Computed values

formula, space group, case, functional, volume [Å³ per atom], experiment
C₄N₄PtZn, "P4₂/mcm, no. 132", pressure: 3 GPa, PET-OMat-S (machine-learned potential), 17.3, -
body-centered cubic Sn, -, pressure: 4.5 GPa, GFN1-xTB (tight binding), 19.2, Sn (I41/amd) at ambient pressure: volume = 27.05 Å³/atom (diffraction)